Q: What does PET-MAD-S 1.6+D3(BJ) (machine-learned potential) give for orthorhombic ZrHf$_3$O$_8$ (space group Pmm2, #25)?
A: The volume per atom is 21 Å3/atom.

Q: What does revPBE give for monoclinic Li$_2$TaNbO$_6$ (space group C2, #5)?
A: The volume per atom is 13 Å3/atom.

Task: estimate the PET-OMat-S (machine-learned potential) result for tetragonal RbKBrI (space group P4/mmm, #123).
Answer: volume per atom 45 Å3/atom

Task: estimate the PET-MAD-S 1.6 (machine-learned potential) result for Zr6CN5 (space group C2/m).
Answer: volume per atom 12 Å3/atom

Q: What does DFT-r2SCAN give for monoclinic TaNb$_3$O$_{10}$ (space group Cm, #8)?
A: The volume per atom is 14 Å3/atom.

Q: What does DFT-r2SCAN give for monoclinic HfMoO$_5$ (space group Pm, #6)?
A: The volume per atom is 13 Å3/atom.

Task: estimate the EAM (force field) result for cubic Mg$_2$Pb (space group Fm$\bar{3}$m, #225).
Answer: volume per atom 31 Å3/atom
In experiments on it, the volume is 26.38 Å³/atom (293 K, diffraction).

Q: What does DFT-PBEsol give for CoNiB2 (space group C2/m)?
A: The volume per atom is 8 Å3/atom.